First-principles data

r²SCAN predicts that the (001) facet of CrB-type NbB (7.9 Å thick film) has a surface energy per unit area of 3.33 J m⁻².

PBEsol gives cobalt-site iron in CoB (Pnma) (substituted fraction x = 1/16) (remark: doubtful) a density of electronic states g(E) within roughly 0.4 eV on either side of the Fermi level of 0.376 states/eV per atom.

r²SCAN gives the neutral chlorine vacancy (next to 3 Y) in a sheet of YZrCl2 (simulation box of 36 atoms) (remark: doubtful) a density of electronic states g(E) within roughly 0.4 eV on either side of the Fermi level of 0.552 states/eV per atom.

PBEsol gives the (110) facet of B2 FeCo (Pm-3m) (11.9 Å thick film) a magnetization M of 2.22 μB per atom.

PBE+rVV10L predicts that fcc Tc has a calculated energy gap of 0.00 eV. In the lab, Tc (phase not stated) shows a band gap of 0 eV (metallic, no gap).

r2SCAN+D3(BJ)-ATM predicts that nitrogen-site carbon (next to 1 Ga) in Sr6AlGaN6 (P-6) (substituted fraction x = 1/12) has a net μ_spin per cell of 1 μ_B and a max. atomic spin moment ms of 0.462 μ_B.

r2SCAN+rVV10 gives ordered Sn0.25Si0.25Ge0.5 (Pm) a density of electronic states g(E) within roughly 0.4 eV on either side of the Fermi level of 0.052 states/eV per atom.

PBE gives the (101) facet of Rh2Cu (I4/mcm) (3.7 Å thick film) a mean nearest-neighbour distance of 2.508 Å, a slab thickness between the outermost nuclei of 3.056 Å and a minimum interatomic distance of 2.465 Å.

PBEsol gives the (010) facet of AuCu3Sn4 (C2/m) (6.3 Å thick film) a surface energy per unit area of 0.98 J m⁻².

MACE-MPA-0 (machine-learned potential) gives VCo2NiSi2 (Pmn21) a bulk modulus B of 195 GPa.

HSE06 predicts that Ca2Mn3O8 (C2/m) (remark: not the ground state) has a calculated energy gap of 3.40 eV.

AM05 predicts that ordered AlP0.5As0.5 (Pmn21) (remark: doubtful) has a reciprocal of the direction-averaged inverse hole effective mass of 0.444 m_e.

LDA predicts that the (010) facet of Bi4AsTe4I (C2/m) (6.5 Å thick film) (remark: doubtful: it includes the strain energy of another functional's geometry) has a surface energy per unit area of 0.45 J m⁻².

PBEsol gives the neutral tantalum vacancy in Ta2NbN3 (R32) (simulation box of 24 atoms) a max. atomic spin moment ms of 0.111 μ_B.

PBEsol gives the neutral phosphorus vacancy in LiLaSnP2 (Pmmm) (simulation box of 30 atoms) a density of electronic states g(E) within roughly 0.4 eV on either side of the Fermi level of 0.361 states/eV per atom.

PBEsol gives the (001) surface of Co2GeSi (P21) (4.5 Å film) a surface energy per unit area of 2.16 J m⁻².

r²SCAN predicts that the (11-20) facet of wurtzite MgSe (P63mc) (8.4 Å thick film) has a mean nearest-neighbour distance of 2.514 Å, a slab thickness between the outermost nuclei of 6.628 Å and a minimum interatomic distance of 2.488 Å.

PET-OMAD-S (machine-learned potential) gives the (001) surface of AgCu2Sn (Cmcm) (6.6 Å film) a surface energy per unit area of 0.93 J m⁻².

PBEsol gives a neutral Zn vacancy in MgZnSSe (P3m1) (36-atom cell) (remark: doubtful: the moment doesn't fit the electron count, so bands are partly filled on this k-mesh) a calculated largest Eg near the Fermi energy of 1.828 eV and a calculated energy separation between the highest filled and lowest empty states of 0.000 eV.

SevenNet-0+D3(BJ) (machine-learned potential) gives Ga3Al2InN6 (P31m) a polycrystalline shear modulus in the Voigt-Reuss-Hill approximation of 89.94 GPa, a polycrystalline Young's modulus (Hill) of 231.9 GPa, a maximum zone-centre phonon frequency ω_max of the modelled cell of 730.5 1/cm, an energy relative to the composition-weighted average of GaAlN2 and GaInN2 in their P3m1 forms of -19.62 meV per atom, a Poisson's ratio (Voigt–Reuss–Hill average) of 0.289 and an empirically estimated Vickers hardness of 13.58 GPa.

PET-OMAD-S+D3(BJ) (machine-learned potential) gives Na3LiInVO6 (P1) a bulk modulus B of 46 GPa.

PBE predicts that the (001) facet of Au4Cu (C2/m) (11.7 Å thick film) has a density of electronic states g(E) within roughly 0.2 eV on either side of the Fermi level of 0.311 states/eV per atom.

r²SCAN gives the neutral arsenic vacancy (site 1 of 2) in Ga5N2As3 (Cm) (simulation box of 30 atoms) (remark: doubtful: the moment doesn't fit the electron count, so bands are partly filled on this k-mesh) a net μ_spin per cell of 0.554 μ_B and a max. atomic spin moment ms of 0.077 μ_B.

LDA gives magnesium-site zinc (8-fold site) in ordered LiMg0.75Cd0.25 (R-3m) (substituted fraction x = 1/12) a ΔE_sub of -0.09 eV.

PBEsol predicts that a (11-20) film of Ga2AlP2Sb (about 8 Å thick (on the ordered crystal's own axes), with As for the outermost Sb) has an electron affinity of 4.26 eV.

PBEsol predicts that AgAl5 (C2/m) has a density of electronic states g(E) within roughly 0.4 eV on either side of the Fermi level of 0.356 states/eV per atom.

rVV10 predicts that a sheet of W2CrMoO12 (Cm) (2 layers) (remark: doubtful) has a cleavage energy Ecl of 0.47 J m⁻².

PBEsol predicts that a neutral Mg-on-Al antisite in AlGaMgO4 (R3m) (28-atom cell, from the pure elements) has a ΔEf of 2.55 eV.

PBE predicts that a neutral aluminum self-interstitial in Al3As2Sb (I-4m2) (30-atom cell, chemical potentials of the pure elements) (remark: doubtful: it includes the strain energy of another functional's geometry) has a ΔEf of 2.58 eV.

PBEsol gives LuYO3 (P2/m) a conduction-band effective mass of 0.48 m_e.

PBE gives the (001) facet of CaMoO4 (I41/a) (11.1 Å thick film) a calculated energy gap of 3.24 eV. In the lab, bulk CaMoO4 (tetragonal scheelite, I41/a) shows a band gap of 4.5 eV (single crystal, optical absorption).

LDA predicts that the (11-20) facet of NaNbSeS (P-6m2) (6.8 Å thick film) has a VBM depth below vacuum of 3.68 eV.